Formula & Symmetry & Case & Theory & Magnetic moment per atom [μ_B/atom] & measured \\
\hline
AgFeKF$_6$ & C2, no. 5 & (1 0 0) surface plane, 11.8 Å thick layer & DFT (r2SCAN) & 0.44 & - \\
ScGdGe & I4/mmm, no. 139 & - & DFT (r2SCAN) & 2.69 & saturation moment per atom 2.333 μB (approximate) \\
AlNiPt$_2$Co$_2$ & P4mm, no. 99 & (1 1 0) surface plane, 3.8 Å thick layer & DFT (LDA) & 0.67 & - \\
PuOI & P4/nmm, no. 129 & - & rev-vdW-DF2 & 1.67 & - \\